With MACE-MPA-0 (machine-learned potential), we obtain for zinc tantalum niobium nitride (Zn2Ta3NbN8) (R-3m, #166) an atomic volume of 12 Å^3/atom. With r²SCAN, we obtain for Ag4TeSe3S2 (Cm) an atomic volume of 21 Å^3/atom. Calculations on Ba3Se2Po (P-3m1, #164) with PET-MAD-S 1.6+D3(BJ) (machine-learned potential) yield an atomic volume of 39 Å^3/atom. With GGA-PBEsol, we obtain for strontium gallium phosphide (Sr3Ga2P4) (C2/c, #15) an atomic volume of 24 Å^3/atom. With GGA-PBEsol, we obtain for silver scandium oxide (AgScO2) (C2/m, #12) an atomic volume of 14 Å^3/atom. With rVV10, we obtain for CrTlO2Cl2 (Pmm2, #25) an atomic volume of 19 Å^3/atom. With PET-OMat-S (machine-learned potential), we obtain for Sc4Ag2InAl (R-3m) an atomic volume of 21 Å^3/atom. With r²SCAN, we obtain for Pd6Pt2AsP (Cm, #8) an atomic volume of 16 Å^3/atom. With HSE06, we obtain for TaNb3As4Se4 (C2) an atomic volume of 19 Å^3/atom. With WC, we obtain for sodium cadmium phosphide (NaCdP) (F-43m, #216) an atomic volume of 21 Å^3/atom. Calculations on calcium scandium hafnium nitride (CaScHf2N4) (Imma, #74) with r²SCAN yield an atomic volume of 12 Å^3/atom. With GGA-PBEsol, we obtain for cesium calcium indium bromide (CsCaInBr6) (P312, #149) an atomic volume of 40 Å^3/atom. With PET-OMat-S (machine-learned potential), we obtain for Y3Ni2Zn intermetallic (P4/mmm, #123) an atomic volume of 20 Å^3/atom. Calculations on cesium zinc indium phosphide (CsZnInP2) (C2/m, #12) with r2SCAN+D3(BJ)-ATM yield an atomic volume of 28 Å^3/atom. In experiments on Ba (Im-3m), the volume is 62.50 Å³/atom (5 K, diffraction). Calculations on hcp Ba (P63/mmc) with GGA-PBEsol yield an atomic volume of 58 Å^3/atom. With r²SCAN, we obtain for Ir3PtB8 (Fmm2) an atomic volume of 10 Å^3/atom. Calculations on europium gold germanide (EuAu2Ge2) (Fmmm, #69) with GGA-PBEsol yield an atomic volume of 20 Å^3/atom. With MACE-MPA-0 (machine-learned potential), we obtain for barium manganese iron phosphide (BaMnFeP2) (I-4m2, #119) an atomic volume of 18 Å^3/atom. Calculations on beryllium phosphide (BeP2) (P2_1/c, #14) with GGA-PBEsol yield an atomic volume of 16 Å^3/atom. Calculations on Sc2AsTe (P63/mmc) with PET-MAD-S 1.6 (machine-learned potential) yield an atomic volume of 23 Å^3/atom. Experimentally, SrTa2O6 (Pnma) has a volume of 13.12 Å³/atom (diffraction). With B1WC, we obtain for SrTa2O6 (P-31m) an atomic volume of 14 Å^3/atom. Calculations on NiAgCuAl4 intermetallic (Pm, #6) with EAM (force field) (remark: doubtful: it relaxed to a cell whose proportions differ from the given one's by over 8%) yield an atomic volume of 15 Å^3/atom. Calculations on Sc2CrMnCSi2 (Cm) with r²SCAN (remark: doubtful) yield an atomic volume of 15 Å^3/atom. Calculations on WRh4Pt4 (I4/mmm) with GGA-PBEsol yield an atomic volume of 14 Å^3/atom. Calculations on SrCoRuGe2 (I-4m2) with r²SCAN yield an atomic volume of 18 Å^3/atom. Calculations on Ga2Al2TeSeS2 (Pm) with PET-OMat-S+D3(BJ) (machine-learned potential) yield an atomic volume of 24 Å^3/atom. Calculations on Na2HgSe2 (I4/mmm) with LDA yield an atomic volume of 27 Å^3/atom. With GGA-PBEsol, we obtain for PtCu3 intermetallic (Fmmm, #69) an atomic volume of 12 Å^3/atom. With PET-OMat-S (machine-learned potential), we obtain for CaMgLa4Zn6 (I4/mmm) an atomic volume of 25 Å^3/atom. With SevenNet-l3i5 (machine-learned potential), we obtain for Cu2AlInO4 (P2/m) an atomic volume of 12 Å^3/atom. With PET-MAD-S 1.6 (machine-learned potential), we obtain for Ru5Si (P2/m) an atomic volume of 13 Å^3/atom. Experimentally, CrNbN (P4/nmm) has a volume of 11.36 Å³/atom (diffraction). Calculations on Z-phase CrNbN with r²SCAN yield an atomic volume of 11 Å^3/atom.